{"compound": "Tl₃MnO₄", "space_group": "P6₃", "method": "r2SCAN+U, for its lowest face", "surface energy [J/m2]": 0.15, "ionization potential of the surface [eV]": 4.85}
{"compound": "InAlO2", "space_group": "Pbca", "method": "HSE", "ΔHf [eV/atom]": -2.11}
{"compound": "PaHfTc₂", "space_group": "Fm-3m", "system": "(110)-oriented surface", "method": "r2SCAN+rVV10", "vacuum work function [eV]": 4.02}
{"compound": "InBr", "space_group": "Cmcm", "method": "HSE", "calculated band gap [eV]": 1.21, "measured": "band gap 2.13 eV (single crystal, 2 K, wavelength-modulated absorption)"}
{"compound": "HgInGaS₄", "space_group": "I-4", "system": "(100)-oriented surface", "method": "r2SCAN+rVV10", "surface energy σ [J/m2]": 0.59}
{"compound": "Zn₅Se₄S", "space_group": "R3m", "system": "(01-120)-oriented surface", "method": "band alignment in G0W0 (on r2SCAN's bands)", "G₀W₀ ionisation potential (IP) [eV]": 6.88, "depth of the G0W0 quasiparticle conduction band edge below the vacuum level [eV]": 4.07, "height of the G0W0 conduction band minimum above the proton reduction level at pH 7 [eV]": -0.05, "G0W0 driving force for oxygen evolution at pH 7 [eV]": 1.62, "limiting driving force for water splitting at pH 7 on the most stable surface (G0W0) [eV]": -0.05}
{"compound": "Mg₃RuO₆", "space_group": "R-3", "system": "(3-2-12)-oriented surface", "method": "r²SCAN", "vacuum work function [eV]": 6.05}
{"compound": "Nb₆FeRh", "space_group": "Pm-3", "system": "(201)-oriented surface", "method": "r2SCAN+rVV10", "surface energy σ [J/m2]": 2.86}
{"compound": "AgZn₂GaS₄", "space_group": "I-42m", "method": "r2SCANh", "calculated min. direct gap [eV]": 2.71, "calculated Eg (with SOC) [eV]": 2.70, "theoretical density [g/cm^3]": 4.42, "formation energy with respect to competing phases [meV/atom]": 10}
{"compound": "TaFe", "space_group": "R-3m", "method": "r²SCAN", "atomic volume [Å^3/atom]": 14.6}
{"compound": "UZrC₂", "space_group": "R-3m", "method": "LDA", "total magnetic moment per atom [μB/atom]": 0.00}
{"compound": "BaNdEuNbO₆", "space_group": "P-1", "method": "r²SCAN", "remark": "4f levels left out", "calculated band gap [eV]": 0.32}
{"compound": "Cu2S", "space_group": "P43212", "method": "r²SCAN", "atomic volume [Å^3/atom]": 14.5, "measured": "volume 15.02 Å³/atom (diffraction)"}
{"compound": "KTl₃Se₂", "space_group": "C2/m", "system": "(101)-oriented surface", "method": "r²SCAN", "surface energy σ [J/m2]": 0.14}
{"compound": "WCo₃", "space_group": "P-6m2", "system": "(11-24)-oriented surface", "method": "r²SCAN", "surface energy σ [J/m2]": 2.26}
{"compound": "Cd3ZnS4", "space_group": "P-43m", "method": "HSE", "atomic volume [Å^3/atom]": 24.0}
{"compound": "Li₃Sc(BO₃)₂", "space_group": "P2₁/c", "method": "HSE", "calculated min. direct gap [eV]": 6.75}
{"compound": "BiInO4", "space_group": "P2/c", "method": "r2SCAN+rVV10", "area-weighted mean surface energy from the Wulff construction [J/m2]": 1.21, "area fraction of the dominant facet family in the Wulff shape [%]": 27, "flatness of the equilibrium crystal habit": 1.05, "equilibrium crystal shape (ECS) elongation": 1.04, "ECS sphericity": 0.93, "ΔEf (5 nm particle) [eV/atom]": -1.243}
{"compound": "NiAsO₄", "space_group": "I4₁md", "method": "r²SCAN", "atomic volume [Å^3/atom]": 9.2}
{"compound": "β-strontium cyanamide", "space_group": "R-3m", "method": "HSE", "calculated min. direct gap [eV]": 5.36}
{"compound": "KAsSe₂", "space_group": "Cc", "method": "r²SCAN", "bulk modulus K [GPa]": 12}
{"compound": "InZr₄N₃", "space_group": "P6₃/mmc", "system": "helium at an interstitial site (Heᵢ)", "method": "r²SCAN", "remark": "in a cell of 48 atoms", "binding energy (BE) of one additional He atom [eV]": -2.93, "ΔV_rel(He_i) [Å3]": 5.2}
{"compound": "Na₂MnCr₂O₆", "space_group": "Cmcm", "method": "r2SCAN+U", "theoretical density [g/cm^3]": 4.15, "formation energy with respect to competing phases [meV/atom]": 6}
{"compound": "zinc silicate-IV", "method": "HSE", "calculated band gap [eV]": 4.61, "measured": "Zn2SiO4 (willemite, R-3): band gap 5.4 eV"}